Calculations on α-KHF₂ with r²SCANh yield a formation enthalpy of -2.45 eV/atom. Experimentally, it has a formation enthalpy of -219.98 kcal/mol (298 K). Calculations on Ag2WO4 (Pnn2) with r²SCAN+D4 yield a highest zone-centre mode frequency (LO/TO splitting included) of 897 1/cm. With r2SCAN meta-GGA, we obtain for layered perovskite Ti₂La₂O₇ (P2₁) a lattice parameter a of 7.784 Å, a b of 5.564 Å, a unit-cell edge length c of 13.078 Å and a ∠(a, c) of 98.57 degrees. As measured, it has a = 7.809, b = 5.546, c = 13.014 Å (powder diffraction, on the paper's own axes). Calculations on Cr₂₃C₆ (Fm3̄m) with DFT-LDA yield a magnetization M of 0.00 μ_B/atom. With G₀W₀@r²SCAN, we obtain for NaSc(SeO3)2 (Pnma) (on the r2SCAN structure) a calculated band gap of 6.63 eV. In experiments on it, the optical gap is 5.5 eV (298 K, UV-vis diffuse reflectance). With rVV10, we obtain for WK₂O₄ (C2/m) a lattice parameter a of 12.363 Å, a b of 6.081 Å, a unit-cell edge length c of 7.526 Å and a ∠(a, c) of 115.63 degrees. As measured, WK2O4 (C2/m) has a = 12.39, b = 6.105, c = 7.56 Å (crystal structure determination, on the paper's own axes). Calculations on cubic Y₂O₃ with r²SCAN0 yield a calculated band gap of 6.73 eV. Measurements on Y2O3 (Ia-3) find a band gap of 5.6 eV (cubic). With B3LYP, we obtain for wurtzite BeO (remark: without LO-TO splitting) a maximum zone-center phonon frequency (no LO-TO splitting) of 898 1/cm. Measurements on it find a highest zone-centre phonon of 1097 cm⁻¹ (bromellite, Raman). With DFT (PBEsol), we obtain for B2 TlCl a static dielectric constant ε0 of 57.7. As measured, TlCl (Pm-3m) has a static permittivity of 31.9 (dielectric measurement at 2 MHz). With B3LYP, we obtain for zincblende BeS (F4̄3m) (structure relaxed at the r²SCAN level) a calculated band gap of 4.73 eV. When it is measured, the band gap is 5.5 eV. Calculations on chernovite-(Y) (YAsO₄) with revPBE+D3 yield an atomic volume of 13.2 Å³/atom. As measured, it has a volume of 12.40 Å³/atom (diffraction). With BLYP, we obtain for inverse spinel TiFe₂O₄ (Imma) (remark: in the model cell's axes, which needn't be the real crystal's) a single-crystal elastic constant C11 of 199 GPa, a single-crystal elastic constant C12 of 100 GPa, a single-crystal elastic constant C13 of 117 GPa, a single-crystal elastic constant C33 of 199 GPa, a single-crystal elastic constant C44 of 47.2 GPa and a single-crystal elastic constant C66 of 29.3 GPa. Calculations on LaVO4 (P21/c) (on the r2SCAN structure) with r²SCAN0 yield a calculated band gap of 6.21 eV. In experiments on it, the band gap is 3.4 eV (monoclinic monazite, powder, 300 K, diffuse reflectance). With HSE06 hybrid DFT, we obtain for MgSrF₄ (P2₁) an atomic volume of 13.4 Å³/atom. In the lab, it shows a volume of 13.20 Å³/atom (150 K, diffraction). With LAK, we obtain for beta-GaS (P6₃/mmc) a formation enthalpy of -0.83 eV/atom. Measurements on GaS (P63/mmc) find a formation enthalpy of -210 kJ/mol (298 K). With AM05, we obtain for EuK₂SiSe₅ (P2₁/c) a lattice parameter a of 11.660 Å, a b of 9.860 Å, a unit-cell edge length c of 8.825 Å and a ∠(a, c) of 90.31 degrees. With HSE06+D3, we obtain for CeB₆ (Pm3̄m) a Ce spin moment of 0.99 Bohr magnetons. In experiments on it, the ordered moment is 0.7 μB (CaB6 type, for Ce, 1.3 K). Calculations on cubic TiCaO₃ with BLYP yield a calculated band gap of 1.87 eV. In the lab, TiCaO3 (Pnma) shows a band gap of 3.4 eV (n-type). Calculations on rocksalt AgCl with RPBE yield a P-wave velocity of 2.65 km s⁻¹, a transverse sound velocity of 0.892 km s⁻¹ and a θD of 102 K. In experiments on AgCl (Fm-3m), the longitudinal speed of sound is 3.132 km/s (rock salt, 293 K, Hill average of single-crystal constants, ultrasonic pulse), the transverse speed of sound is 1.194 km/s (rock salt, 293 K, Hill average of single-crystal constants, ultrasonic pulse) and the Debye temperature is 180 K (calorimetric, Debye fit near T = 0.3 theta). With HSE06 hybrid DFT, we obtain for ScSI (Pmmn) a formation enthalpy of -1.86 eV/atom. With AM05, we obtain for rhombohedral SbI₃ (R3̄) (remark: it relaxed far from the starting structure) a formation enthalpy of -0.34 eV/atom. Experimentally, it has a formation enthalpy of -100.4 kJ/mol, or -0.2601 eV/atom (298 K). With HSE06 hybrid DFT, we obtain for Rb₃Ti₃O₂₀P₅ (Pca2₁) (structure relaxed at the r²SCAN level) a calculated band gap of 4.35 eV. In the lab, it shows a band gap of 3.54 eV (orthorhombic, UV-Vis diffuse reflectance). Calculations on Nb₂Tl₄S₁₁ (P1̄) (lattice parameters and atomic positions from r2SCAN+rVV10) with r²SCAN0 yield a calculated direct band gap of 2.73 eV. Calculations on cubic SnCsCl₃ with LAK yield a lattice parameter a of 5.618 Å. Experimentally, it has a = 5.589 Å (powder XRD). Calculations on α-PbCsCl₃ with revTPSS yield an atomic volume of 37.2 Å³/atom. Measurements on it find a volume of 35.22 Å³/atom (diffraction). Calculations on Cr₂MgO₄ (Fd3̄m) with rev-vdW-DF2 yield a Cr spin moment of 2.33 Bohr magnetons. Measurements on it find an ordered moment of 2.2 μB (spinel, for Cr). Calculations on NaCl-type ThC with r²SCANh yield a formation enthalpy of -0.44 eV/atom. Experimentally, ThC (Fm-3m) has a formation enthalpy of -29.6 kcal/mol (298.15 K, combustion calorimetry). With DFT (PBEsol), we obtain for WNiO₄ (P2/c) (remark: the highest of several in any direction) a LO phonon frequency at Γ of 820 1/cm. With r²SCAN+D4, we obtain for MgCu2-type Ni₂Sc a formation enthalpy of -0.49 eV/atom. Experimentally, it has a formation enthalpy of -129 kJ/mol (powder, direct synthesis calorimetry). With B3LYP, we obtain for chalcopyrite ZnGeP₂ (I4̄2d) (structure relaxed at the r²SCAN level) a calculated band gap of 2.39 eV. When it is measured, the band gap is 2.0 eV (single crystal, absorption edge and electroreflectance). Calculations on Al₂Fe₃Si₃O₁₂ (Ia3̄d) with r²SCAN+D3 (remark: D3 may have made this false) yield a formation enthalpy of -2.61 eV/atom. In experiments on it, the formation enthalpy is -5267 kJ/mol (almandine, 298 K). Calculations on Sn₅Ba (P6/mmm) with r²SCANh yield an atomic volume of 29.9 Å³/atom.